DFT results

When Pd12AuGe3 (P4/mmm) is calculated with DFT (PBEsol), the volume per atom is 15 Å3/atom.

We ran HSE06 hybrid DFT on SrPbSn2O6 (P4/nbm) and found that its volume per atom is 13 Å3/atom.

When Ga₃Sc₅ (P6₃/mcm, hexagonal) is calculated with DFT (PBEsol), the volume per atom is 20 Å3/atom.

We ran r2SCAN meta-GGA on YPtSiGe (Cmcm) and found that its volume per atom is 19 Å3/atom.

We ran HSE06 hybrid DFT on MgO₆Sn₂Sr (R3, rhombohedral) and found that its volume per atom is 13 Å3/atom.

When PtF4 (I41md) (+1.5% uniaxial strain along [110]) is calculated with BLYP, the volume per atom is 14 Å3/atom. As measured, unstrained PtF4 (Fdd2) has a volume of 12.71 Å³/atom (293 K, diffraction).

We ran HSE06 hybrid DFT on Y3PdIn5 (P-62m) and found that its volume per atom is 24 Å3/atom.

When NbW₂ (Fd3̄m, cubic) is calculated with r2SCAN+rVV10, the volume per atom is 17 Å3/atom.

When SrB2S4 (Cccm) is calculated with PET-MAD-S 1.6 (machine-learned potential), the volume per atom is 20 Å3/atom. Experiment gives SrB2S4 (R-3) a volume of 21.93 Å³/atom (diffraction).

We ran Stillinger-Weber (force field) on CdSe₄Te₂Zn₅ (P31m, trigonal) (biaxial ε∥ = +1.6%, (0001) plane) and found that its volume per atom is 26 Å3/atom.

We ran HSE06 hybrid DFT on SiO2 (I41/amd) and found that its volume per atom is 9 Å3/atom. Experiment gives SiO2 (P3121) a volume of 12.62 Å³/atom (diffraction).

We ran DFT (PBEsol) on FeInY (C2/m, monoclinic) (pressure: 8 GPa) and found that its volume per atom is 19 Å3/atom.

When Ir₅MnTa₂ (Amm2, orthorhombic) is calculated with PET-OMat-S (machine-learned potential), the volume per atom is 15 Å3/atom.

When Cs₂HgRb₂Sb₂ (R3̄m, rhombohedral) (biaxial ε∥ = -2%, (0001) plane) is calculated with r2SCAN meta-GGA, the volume per atom is 51 Å3/atom.

We ran DFT (PBEsol) on Ba2BiTaO6 (Pmm2) and found that its volume per atom is 17 Å3/atom.

We ran rev-vdW-DF2 on MnGeO2 (Cmc21) (+1% biaxial strain in the (010) plane) and found that its volume per atom is 14 Å3/atom.

When Mn₃PdTi₄ (P4/mmm, tetragonal) (uniaxial strain ε = -1.6% along [110]) is calculated with DFT (PBEsol), the volume per atom is 13 Å3/atom.

We ran DFT-LDA on FeHf₂N (P6₃/mmc, hexagonal) and found that its volume per atom is 13 Å3/atom.

When AlClS (P2₁/m, monoclinic) is calculated with DFT-LDA, the volume per atom is 22 Å3/atom.

When HfTi3SiC2 (Cmcm) is calculated with HSE06 hybrid DFT, the volume per atom is 13 Å3/atom.

When Hf2GaAl3 (R-3m) is calculated with BEEF-vdW, the volume per atom is 17 Å3/atom.

When AgGa₂PSe₂ (I4̄m2, tetragonal) (biaxial ε∥ = -0.5%, (001) plane) is calculated with r2SCAN meta-GGA, the volume per atom is 23 Å3/atom.

When Al₄BP₅ (R3m, rhombohedral) is calculated with DFT (PBEsol), the volume per atom is 19 Å3/atom.

We ran HSE06+D3 on HP1-silicon disulfide and found that its volume per atom is 24 Å3/atom. As measured, SiS2 (I-42d) has a volume of 21.34 Å³/atom (diffraction).

When Bi₂GeTe₄ (R3̄m, rhombohedral) (ordered R3̄m structure with 20% unlike-atom pairs) is calculated with GFN1-xTB (tight binding), the volume per atom is 29 Å3/atom.

When Al₂Fe₆Pb₃Sn (Imm2, orthorhombic) (pressure: 9 GPa) is calculated with MACE-MPA-0 (machine-learned potential), the volume per atom is 17 Å3/atom.

We ran SevenNet-l3i5 (machine-learned potential) on Fe₆Mn (C2/m, monoclinic) (remark: not the ground state) and found that its volume per atom is 11 Å3/atom.

When FeRu₂Sc₃ (P4/mmm, tetragonal) (pressure: 12 GPa) is calculated with MACE-MPA-0 (machine-learned potential), the volume per atom is 15 Å3/atom.

When Li8SnSiO8 (Amm2) is calculated with HSE06 hybrid DFT, the volume per atom is 10 Å3/atom.

When RhAgNiAl5 (P3m1) (at 4 GPa) is calculated with HSE06 hybrid DFT, the volume per atom is 15 Å3/atom.

When Cr₃Ge₂V₃ (R32, rhombohedral) is calculated with PET-OMat-S (machine-learned potential), the volume per atom is 13 Å3/atom.

When Co₄SnZn₃ (I4/mmm, tetragonal) is calculated with DFT-LDA, the volume per atom is 12 Å3/atom.